First-principles data

In the lab, Sb2Se3 (Pnma) shows a band gap of 1.2 eV (orthorhombic). Calculations on Sb2Se3 in No. 62 with HSE06+D3 yield a calculated VBM–CBM gap of 1.36 eV.

With r2SCAN, we obtain for the (0001) surface of Ir5Pd2 in R-3m a γ_surf of 1.54 J m⁻².

Calculations on BaSe3S4 in P3 with r2SCAN+rVV10 yield a bulk modulus K of 19 GPa.

Calculations on BaCu4Se3 in P4/mmm with r2SCAN yield a volume of 19.5 Å3/atom.

With r2SCAN, we obtain for interstitial He in CaTa2O6 in P42/mnm a binding energy Eb of one inserted He atom of -0.97 eV, a volume change on inserting one He atom of 0.6 Å³ and a net cell magnetic moment change ΔM for one added He atom of 0.00 Bohr magnetons.

Calculations on the (011) face of strontium scandium oxide Sr2Sc2O5 in No. 46 with r2SCAN (remark: may be polar) yield a γ_surf of 1.30 J m⁻².

Calculations on the (001) face of Sr2AlSi2O6N in No. 113 (atoms: as cut) with r2SCAN+rVV10 yield an ionization potential (semilocal DFT) of 2.86 eV and an electron affinity Eea calculated with a semilocal XC functional of -1.65 eV.

Calculations on the cesium yttrium bismuth sulfide Cs2YBiS4 in No. 13 with HSE06 yield a calculated Eg (direct) of 3.38 eV and a calculated Eg (with SOC) of 2.36 eV.

With PBEsol, we obtain for CuZr2N2S2 in No. 10 a net spin moment of 0.00 μB per atom.

With r2SCAN, we obtain for the (001) surface of scheelite-type SrMoO4 in I41/a an ionization energy of 7.41 eV.

Calculations on NiSc8In22TcS48 in R3 with r2SCAN yield a bulk modulus K of 84 GPa.

In the lab, Ti5Si4 (P41212) shows a formation enthalpy of -707 kJ/mol, or -0.814 eV/atom (direct reaction calorimetry). With r2SCAN, we obtain for the titanium silicide Ti5Si4 in No. 92 an enthalpy of formation of -0.82 eV per atom.